Simulation summary

formula & symmetry & experiment & functional & remark & result \\
\hline
MgMn4S5 & R-3m & - & DFT (r2SCAN) & - & largest atomic moment 4.34 μB; magnetisation 0.00 T; lead of parallel spins over the best other order -92 meV per magnetic atom \\
monoclinic Y$_2$MnO$_5$ & C2/m, #12 & - & DFT (r2SCAN) & the magnetic order is undecided & largest atomic moment 2.53 μB; magnetisation 0.34 T; lead of parallel spins over the best other order 0.0 meV per magnetic atom \\
monoclinic Fe$_2$VO$_5$ & C2/c, #15 & - & r²SCAN+U & - & largest atomic moment 3.86 μB; magnetisation 0.00 T; lead of parallel spins over the best other order -101 meV per magnetic atom \\
trigonal K$_3$Sr$_2$P & P$\bar{3}$m1, #164 & - & DFT (r2SCAN) & the magnetic order is undecided & largest atomic moment 0.04 μB; magnetisation 0.02 T; size of the spin polarisation at Fermi level 1 % \\
Nb7V2O10 & P4/mmm & - & r²SCAN+U & - & largest atomic moment 2.00 μB; magnetisation 0.00 T; size of the spin polarisation at Fermi level 0.00 %; lead of parallel spins over the best other order -135 meV per magnetic atom \\
hexagonal Au$_3$Cr$_7$O$_{12}$ & P6$_3$/mcm, #193 & - & hybrid DFT (HSE06) & - & largest atomic moment 2.47 μB; magnetisation 0.00 T; lead of parallel spins over the best other order -53 meV per magnetic atom \\
Mg4NiO5 & C2/m & - & r²SCAN+U & the magnetic order is undecided & largest atomic moment 1.69 μB; magnetisation 0.25 T; lead of parallel spins over the best other order 0.0 meV per magnetic atom \\
Ni2In-type MnCoSi & P63/mmc & MnCoSi (Pnma): ordered moment 2.2 μB (for Mn, roughly, in the non-collinear state) & DFT (r2SCAN) & - & largest atomic moment 3.28 μB; magnetisation 0.00 T; size of the spin polarisation at Fermi level 0.00 %; lead of parallel spins over the best other order -23 meV per magnetic atom \\
monoclinic MnPdO$_4$ & P2/c, #13 & - & r²SCAN+U & - & largest atomic moment 2.52 μB; magnetisation 0.00 T; lead of parallel spins over the best other order -15 meV per magnetic atom \\
hexagonal Ni$_8$Mn$_4$OS$_{11}$ & P6$_3$mc, #186 & - & DFT (r2SCAN) & - & largest atomic moment 4.11 μB; magnetisation 0.00 T; lead of parallel spins over the best other order -183 meV per magnetic atom \\
full-Heusler Co$_2$TiSn & - & ordered moment 1.03 μB (for Co, Moment per Co), saturation moment per atom 0.472 μB (Heusler, L2_1) & DFT (r2SCAN) & - & largest atomic moment 1.25 μB; magnetisation 0.42 T; size of the spin polarisation at Fermi level 100 %; lead of parallel spins over the best other order 122 meV per magnetic atom \\
trirutile Ta$_2$VO$_6$ & - & - & HSEsol & - & largest atomic moment 2.13 μB; magnetisation 0.00 T; lead of parallel spins over the best other order -10 meV per magnetic atom \\